How well do first-principles methods describe Rb2TaCl6 (Fm-3m)?

Lattice constant a
- calculated, r²SCAN: 10.04 Å
- calculated, GGA-PBE: 10.31 Å
- expt.: 10.08 Å (single crystal, 296 K, single-crystal X-ray diffraction)
- expt.: 10.069 Å (cubic K2PtCl6-type, 300 K, powder XRD)